crystal & space group & case & experiment & functional & remark & result \\
\hline
Ca8Y & I4/mmm & (001) surface, 10.9 Å film & - & vdW-DF2 & doubtful: it includes the strain energy of another functional's geometry & surface formation energy 0.5 J m⁻² \\
CaPtGe & P2$_{1}$/c & - & - & DFT-PBEsol & - & incompressibility 68 GPa \\
NaCl-type stannous selenide & - & $\mathrm{Co_{Sn}}$ center, 6.25% Co-doped & - & DFT-r2SCAN & doubtful & net spin magnetization integrated over the cell 3 Bohr magnetons \\
Mo$_{3}$VSe$_{3}$Te$_{5}$ & P3m1 & neutral vanadium-on-Mo antisite defect (site 2 of 3), periodic cell with 36 atoms & - & rVV10 & - & average nearest-neighbor outward relaxation at the defect site -0.050 Å; maximum atomic displacement in the host lattice 0.081 Å \\
GdCd$_{3}$ & P6$_{3}$/mmc & - & - & HISS & - & net magnetization 1.9 μB/atom \\
Cd$_{4}$HgZnTe$_{6}$ & R3 & $\mathrm{Te_{Cd}}$ (q = 0) center (site 1 of 2), relative to the pure elements, supercell of 24 atoms & - & r²SCAN+SOC & doubtful: it includes the strain energy of another functional's geometry & E$_{f}$ 2.4 eV \\
indium gallium zinc oxide (InGaZnO$_{4}$) & R3m & $\mathrm{Ir_{In}}$ center, on 1 of 7 sublattice sites & undoped InGaZnO4 (R-3m): band gap = 3.27 eV (powder, optical gap) & DFT-HSE06 & doubtful & calculated largest spacing between adjacent energy levels near the Fermi level 1.679 eV \\
Mg$_{2}$Pt$_{5}$Sb & Pbam & $\mathrm{He_{i}}$ (q = 0) center, periodic cell with 32 atoms & - & DFT-r2SCAN & - & electronic density of states near the Fermi level (within about 0.4 eV) 0.331 states/eV per atom \\
YAG (Y3Al5O12) & Ia-3d & Sc substituting for Y, 1 in 12 & - & DFT-HSE06 & - & energy of substitution 0.6 eV \\
Li$_{2}$Ba$_{2}$ZrS$_{5}$ & C2/m & - & - & DFT-PBEsol & - & volume per atom 23 Å³ per atom \\
(11$\bar{2}$0)-oriented InAuSb$_{2}$ surface & P3m1 & slab thickness = 4.3 Å & - & DFT-r2SCAN & - & electronic density of states near the Fermi level (within about 0.2 eV) 0.725 states/eV per atom \\
(100)-oriented Cs$_{2}$SrSn$_{2}$S$_{4}$ surface & C2/m & slab thickness = 7.9 Å & - & DFT-r2SCAN & - & surface formation energy 0.2 J m⁻² \\